Calculated properties

DFT-r2SCAN predicts that CaSb2H2F14 (space group P21/c) has an atomic volume of 14.1 Å³ per atom. Experimentally, it has a volume of 14.18 Å³/atom (diffraction).

DFT-r2SCAN gives SrY (space group P-3m1) an atomic volume of 42.1 Å³ per atom.

r²SCAN+rVV10 gives lead uranate (space group Pbcm) an atomic volume of 15.1 Å³ per atom.

DFT-r2SCAN predicts that Ca2LaTaO6 (space group Pc) has an atomic volume of 13.6 Å³ per atom.

DFT-r2SCAN gives La2Rh2In (space group P4/mbm) an atomic volume of 23.4 Å³ per atom.

r²SCAN+rVV10 predicts that platinum ditelluride (space group P-3m1) has an atomic volume of 25.1 Å³ per atom. When it is measured, the volume is 24.43 Å³/atom (diffraction).

r²SCAN+rVV10 predicts that Zr5O2 (space group C2/c) has an atomic volume of 17.0 Å³ per atom.

DFT-r2SCAN gives MgCdSi2As4 (space group I-4) an atomic volume of 23.6 Å³ per atom.

r²SCANh predicts that Bi8Ir7SiO32 (space group P1) has an atomic volume of 12.4 Å³ per atom.

r²SCAN+rVV10 gives ScSnO2 (space group R-3m) an atomic volume of 14.7 Å³ per atom.

DFT-HSE06 gives Ca2ZrTiGe2O10 (space group P-1) an atomic volume of 12.7 Å³ per atom.

DFT-r2SCAN gives Mn6AlGe (space group P4/mmm) (spin-restricted) an atomic volume of 11.1 Å³ per atom.

r²SCAN+rVV10 gives Rb4Zn3F10 (space group I4/mmm) an atomic volume of 14.7 Å³ per atom.

DFT-HSE06 predicts that CePa2O7 (space group R-3m) has an atomic volume of 13.3 Å³ per atom.

r²SCAN+rVV10 gives TlCuHfSe3 (space group Cmcm) an atomic volume of 23.2 Å³ per atom.

DFT-r2SCAN gives KCu3Te2 (space group C2/m) an atomic volume of 23.6 Å³ per atom. Experimentally, it has a volume of 23.66 Å³/atom (diffraction).

r²SCAN+rVV10 gives Mn5Co3 (space group Im-3m) an atomic volume of 12.0 Å³ per atom.

DFT-r2SCAN predicts that barium copper tin sulfide (space group P3121) has an atomic volume of 23.2 Å³ per atom.

r²SCAN+rVV10 predicts that Ga4GeAs2Se (space group I-42m) has an atomic volume of 23.0 Å³ per atom.

r²SCAN+rVV10 gives BiScO4 (space group Cmmm) an atomic volume of 12.8 Å³ per atom.

r²SCAN+rVV10 gives Na2AgP (space group Cmcm) an atomic volume of 21.1 Å³ per atom.

r²SCAN+U+rVV10 gives cryolite-type Na3CuF6 (space group P21/c) an atomic volume of 11.7 Å³ per atom.

DFT-r2SCAN gives Ba3SeO6 (space group R-3) an atomic volume of 15.8 Å³ per atom.

DFT-HSE06 gives Ca3TeO6 (space group R-3) an atomic volume of 14.1 Å³ per atom.

DFT-r2SCAN predicts that Ti6NbRh5 (space group Immm) has an atomic volume of 15.0 Å³ per atom.

optB86b-vdW predicts that mercury(II) telluride (space group P3221) has an atomic volume of 31.0 Å³ per atom. Measurements on HgTe (F-43m) find a volume of 33.50 Å³/atom (diffraction).

OFR2 gives zeta-Ti4N3 an atomic volume of 10.6 Å³ per atom.

r²SCAN+rVV10 gives MgSnSb2 (space group I-42d) (no spin) an atomic volume of 34.3 Å³ per atom.

r²SCAN+rVV10 gives Zn8TeSe7 (space group F-43m) an atomic volume of 23.1 Å³ per atom.

DFT-r2SCAN gives TiMn8Ni9Al18 (space group C2/m) an atomic volume of 12.9 Å³ per atom.

DFT-r2SCAN gives Zn2BeO3 (space group Imm2) an atomic volume of 9.9 Å³ per atom.

DFT-HSE06 gives CuCd2InSe4 (space group I-42m) an atomic volume of 26.9 Å³ per atom.